When rhombohedral Y3Pd2 (R-3, rhombohedral) is calculated with r2SCAN+rVV10, the shear modulus of elasticity is 10 GPa and the elastic modulus (E) is 27 GPa.

We ran r2SCAN+rVV10 with the gap of HSE06, with independent particles on SrBi2O6 (P-31m) and found that its optical constant k of the film at 633 nm is 0.00 and its n_film(633 nm) is 2.09.

We ran r²SCAN on orthorhombic KGaSb4 (Pnma, orthorhombic) and found that its r2SCAN Boltzmann-transport lattice thermal conductivity κ_l along the best-conducting direction at 300 K is 2.95 W m⁻¹ K⁻¹.

When hexagonal LaHI2 (P63/mmc, hexagonal) (temperature: 300, mass of: H, mass: 79.9) is calculated with Boltzmann equation in r2SCAN+rVV10, with H's mass set to 79.9, the average lattice thermal conductivity at 300 K (BTE, r2SCAN) with the atomic mass of one element changed is 3.16 W m⁻¹ K⁻¹, the maximum directional κ_L at 300 K from the r2SCAN phonon Boltzmann transport equation with one element's mass modified is 4.31 W m⁻¹ K⁻¹, the lowest directional κ_L at 300 K (r2SCAN, phonon BTE, mass of one element altered) is 0.86 W m⁻¹ K⁻¹, the ratio of maximum to minimum directional lattice thermal conductivity at 300 K from the Boltzmann transport equation with r2SCAN and an altered atomic mass for one element is 4.99, the orientationally averaged lattice thermal conductivity κ_l at 300 K with monoisotopic elements and mass substitution on one species (Peierls–Boltzmann equation, r2SCAN) is 3.16 W m⁻¹ K⁻¹ and the mean relative phonon linewidth at 300 K (BTE, r2SCAN, one element's mass changed) is 1.25 %.

When monoclinic Y8P3S4 (C2/m, monoclinic) is calculated with r²SCAN, the total magnetic moment per atom is 0.00 μB per atom.

When Cd5OS4 (I-4m2) is calculated with AMSET without the carriers' screening of phonons (r2SCAN's bands fitted to HSE06's, with spin-orbit coupling), the fraction of electron scattering due to polar phonons in the pure crystal at 600 K is 91 %, the n-type power factor anisotropy at 600 K (AMSET, best-axis peak over worst-axis value at the same doping) is 1.0, the maximum n-type power factor along the best axis at 600 K (AMSET) is 3.2 μW/(cm K²), the electrical conductivity at an electron concentration of 10¹⁹ cm⁻³ and 600 K (AMSET) is 99 S/cm and the AMSET carrier mobility at an n-type doping level of 10¹⁹ cm⁻³ and T = 600 K is 62 cm2/V·s.

When tetragonal Y2SiSe (I41/amd, tetragonal) is calculated with r²SCAN, the E_form is -1.53 eV atom⁻¹.

When Ti3CN2 (Immm) is calculated with r2SCAN, with independent particles, the optical constant k of the film at 193 nm is 2.13 and the n_film(193 nm) is 2.06.

When Fe3Ge (Pm-3m) is calculated with r²SCAN, the cell volume per atom is 12.3 Å^3/atom. Experimentally, Fe3Ge (P63/mmc) has a volume of 12.21 Å³/atom (diffraction).

When orthorhombic CaBi2Ta2O9 (Cmc21, orthorhombic) is calculated with r2SCAN for the defects, against the other code's G0W0 band edges, the p-type doping limit above the G0W0 VBM is 1.74 eV and the depth of the n-type pinning level below the G₀W₀ quasiparticle CBM is 1.20 eV.

We ran r2SCAN+rVV10 on rhombohedral ordered Mg0.5Hg0.5Te0.5Se0.5 (R3m, rhombohedral) and found that its r2SCAN Boltzmann-transport lattice thermal conductivity κ_l along the best-conducting direction at 300 K is 1.93 W m⁻¹ K⁻¹.

When rhombohedral ordered Bi2Te2.5S0.5 (R-3m, rhombohedral) (temperature: 300) is calculated with r2SCAN+rVV10, the isotopically pure average lattice thermal conductivity at 300 K (r2SCAN, BTE) is 1.55 W m⁻¹ K⁻¹, the relative weight of four-phonon processes in the scattering of heat-conducting phonons at 300 K (r2SCAN Boltzmann transport) is 9.0 % and the Λ at κ_cum/κ_L = 0.5 (r2SCAN phonon BTE, 300 K) is 24.8 nm.

We ran derived from AMSET without the carriers' screening of phonons (r2SCAN's bands fitted to HSE06's, with spin-orbit coupling), and from the phonons' Boltzmann equation (r2SCAN) on tetragonal ordered MgSe0.5S0.5 (P-4m2, tetragonal) and found that its n-type zT_max at 900 K with κ_lat extrapolated from 300 K is 0.056.

When tetragonal ordered SrZr0.75Ti0.25O3 (P4/mmm, tetragonal) is calculated with G₀W₀@r2SCAN, with spin-orbit coupling where it matters, at 300 K, the DOS mass of holes m_dh from G0W0 quasiparticle bands is 7.84 mₑ.

We ran an independent-particle absorption spectrum (r2SCAN+rVV10, shifted to HSE06's gap) on InS (P63/mmc) and found that its calculated offset of the absorption edge above E_g is 0.08 eV, its birefringence (λ = 589 nm) is 0.238 and its refractive index at 589 nm is 2.77.

We ran r2SCAN+rVV10 on monoclinic AgRhS2 (P21/m, monoclinic) and found that its cell volume per atom is 19.1 Å^3/atom.

When tetragonal Sc2Mg2Rh (I4/mmm, tetragonal) is calculated with r²SCAN, the bulk modulus B is 63 GPa.

We ran r²SCAN on orthorhombic Sc5Si6 (Cmmm, orthorhombic) and found that its E_form is -0.76 eV atom⁻¹.

We ran r2SCAN, harmonic on orthorhombic CaCuGe2 (Cmcm, orthorhombic) and found that its lowest Γ-point optical phonon frequency (r2SCAN, negative if imaginary) is 17 cm⁻¹, its max. phonon frequency at q = 0 (r2SCAN, without NAC) is 279 cm⁻¹, its lowest cell-doubling phonon frequency (r2SCAN, negative if imaginary) is -31 cm⁻¹, its r²SCAN minimum phonon frequency (negative if imaginary, otherwise set to 0) is -31 cm⁻¹ and its maximum phonon energy ħω_max (r²SCAN) is 279 cm⁻¹.

When rhombohedral ordered Mg0.8Cd0.2S (R3m, rhombohedral) is calculated with r²SCAN, the density is 2.65 g/cm3, the signed distance to the hull of all other phases (positive above) is 29 meV/atom and the cohesive energy E_c is 3.74 eV atom⁻¹.

When tetragonal Pd8Au2Ge (P4/mmm, tetragonal) is calculated with r²SCAN (remark: the magnetic order is undecided), the total magnetic moment per atom is 0.05 μB per atom.

We ran r²SCAN on hexagonal Pt2Si(11-21) surface (P-62m, hexagonal) and found that its surface formation energy is 1.44 J/m².

We ran r2SCAN+rVV10 on trigonal Ni3Be2Si (P-3m1, trigonal) and found that its E_form is -0.50 eV atom⁻¹.

We ran an optimally tuned hybrid (PBE-based, with a spin-orbit correction) on orthorhombic SiSe (Cmc21, orthorhombic) and found that its calculated lowest direct band gap minus fundamental band gap from the optimally tuned hybrid is 0.07 eV.